Calculated properties

compound & symmetry & case & functional & remark & result & expt. \\
\hline
monoclinic Mg$_2$NbN$_3$ & C2/c & - & HSE06 & - & net spin moment 0.0 μ_B/atom & - \\
cubic Cu$_3$HfSe$_4$ & P$\bar{4}$3m & - & r2SCAN & - & shear elastic modulus 17 GPa; Young's modulus of elasticity 44 GPa & - \\
triclinic ZnIn$_6$Al$_2$SnN$_{10}$ & P1 & neutral $\mathrm{V_{N}}$, N-rich conditions & r2SCAN & - & defect formation enthalpy ΔH$_f$ 0.3 eV & - \\
(331)-oriented C15 HfCr$_2$ surface & - & - & r2SCAN & - & work function Φ 3.7 eV & - \\
hexagonal Mg$_2$CuZn$_3$ & P6$_3$/mmc & - & r2SCAN & - & calculated band gap 0.0 eV & - \\
monoclinic Ca$_2$FeAlO$_5$ & P2$_1$/m & - & r2SCAN+U & - & shear elastic modulus 74 GPa; Young's modulus of elasticity 190 GPa & Ca2FeAlO5 (Ima2): Young's modulus = 125 GPa \\
tetragonal MgHg$_4$SeS$_4$ & I$\bar{4}$ & - & r2SCAN & - & average volume per atom 26 Å³ per atom & - \\
(001)-oriented orthorhombic RuTeS surface & Pbca & - & r2SCAN+rVV10 & - & VBM depth below vacuum 4.7 eV & - \\
(101)-oriented tetragonal Ti$_2$RuIr$_2$Ge$_2$ surface & I$\bar{4}$2d & - & r2SCAN & - & E$_{surf}$ 2.2 J/m2 & - \\
cubic ZrSeS & F$\bar{4}$3m & - & r2SCAN+rVV10 & - & net spin moment 0.0 μ_B/atom & - \\
tetragonal LuZnBe(PO$_4$)F$_4$ & I$\bar{4}$m2 & - & r2SCAN & - & average volume per atom 11 Å³ per atom & - \\
cubic K$_3$BiO$_3$ & I$\bar{4}$3m & - & r2SCAN & - & enthalpy of formation -1.5 eV per atom & - \\
trigonal In$_6$Al$_{29}$P$_{36}$H$_3$ & P3m1 & - & derived from HSE06, and from the study of doping limits (r2SCAN, against HSE06's band edges) & - & width of the Fermi-level window between the doping limits 0.58 eV & - \\
hexagonal Ho$_{14}$Si$_3$As$_{13}$ & P$\bar{6}$m2 & - & r2SCAN & 4f moments left out & net spin moment 0.0 μ_B/atom & - \\
orthorhombic Ni$_2$PtSi$_6$ & Immm & - & LDA & - & calculated density 6.45 g/cm^3; formation energy ΔE$_{cp}$ relative to the most competing phases 13 meV atom⁻¹; total density of states (TDOS) at E$_F$ 0.29 per eV per atom & - \\
rhombohedral RbHf$_2$Zr$_2$N$_5$ & R3m & - & r2SCAN & - & calculated density 8.57 g/cm^3; formation energy ΔE$_{cp}$ relative to the most competing phases 10 meV atom⁻¹; energy of cohesion 6.58 eV per atom; total density of states (TDOS) at E$_F$ 0.05 per eV per atom & - \\
Ba2TiO4 & P21/c & - & r2SCAN+rVV10 & - & average volume per atom 17 Å³ per atom & volume = 17.61 Å³/atom (diffraction) \\
tetragonal Rh$_7$PdZn$_6$Te & P4mm & - & r2SCAN & - & net spin moment 0.0 μ_B/atom & - \\
cubic Cs$_2$Pb$_2$O$_3$ & I2$_1$3 & - & r2SCAN+rVV10 & - & net spin moment 0.0 μ_B/atom & - \\
ScGaTe3 & Cmc21 & - & G₀W₀@r2SCAN (with r2SCAN's spin-orbit coupling added) & - & calculated spin-orbit-corrected G0W0 minimum direct gap 1.13 eV; calculated direct QP gap minus fundamental QP gap (G_0W_0, SOC included) 0.00 eV & - \\
rhombohedral Zn$_{11}$Mn$_6$Fe$_6$O$_{32}$ & R$\bar{3}$m & - & r2SCAN+U & - & calculated density 5.43 g/cm^3; formation energy ΔE$_{cp}$ relative to the most competing phases 28 meV atom⁻¹ & - \\
Ca4P2I & R-3m & - & r2SCAN+rVV10 & - & shear elastic modulus 12 GPa; Young's modulus of elasticity 31 GPa & - \\
rhombohedral CoBe$_3$Zn$_2$ & R$\bar{3}$m & - & r2SCAN & - & average volume per atom 10 Å³ per atom & - \\
CsAuIn2S4 & P-3m1 & (01-11) surface & r2SCAN+rVV10 & - & VBM depth below vacuum 4.7 eV & - \\
triclinic Na$_3$Ga$_3$SiSe$_8$ & P$\bar{1}$ & - & r2SCAN+rVV10 & - & elongation of the Wulff shape 1.06; Wulff shape flatness 2.14; relative area of the most exposed facet family in the Wulff construction 49 %; surface energy weighted by Wulff facet area fractions 0.30 J/m2; 5 nm particle formation energy -0.837 eV per atom; particle sphericity from the Wulff construction 0.81 & - \\
barium erbium niobate & I4/m & H_i defect & the study of a defect (r2SCAN, against HSE06's band edges) & - & ΔE$_f$ of the defect at midgap under optimal growth conditions for its formation 0.71 eV & - \\
orthorhombic Hf$_2$ZrN$_4$ & Cmcm & - & the study of doping limits (r2SCAN, against HSE06's band edges) & - & n-type doping limit below the CBM -1.49 eV; E$_F$ − E$_V$ at the p-type doping limit 0.37 eV & - \\
(0001)-oriented hexagonal PtIn surface & P6/mmm & slab: large & the study of adsorption in HSE06+D4 (starting from r2SCAN's structures) & - & HSE06-D4 E$_{ad}$ of H -0.71 eV & - \\
monoclinic Mg$_7$Cd$_8$Zn$_{16}$SnTe$_{32}$ & Cm & - & HSEsol & - & calculated SOC-corrected band gap 1.91 eV; calculated density 5.34 g/cm^3; formation energy ΔE$_{cp}$ relative to the most competing phases 34 meV atom⁻¹ & - \\
Ir28Zn28B & P3 & no spin & r2SCAN & - & enthalpy of formation -0.2 eV per atom & - \\
orthorhombic Bi$_2$Se$_2$S & Pnma & - & r2SCAN+rVV10 & - & net spin moment 0.0 μ_B/atom & - \\
cubic BiPtSe & P2$_1$3 & - & r2SCAN & - & enthalpy of formation -0.4 eV per atom & - \\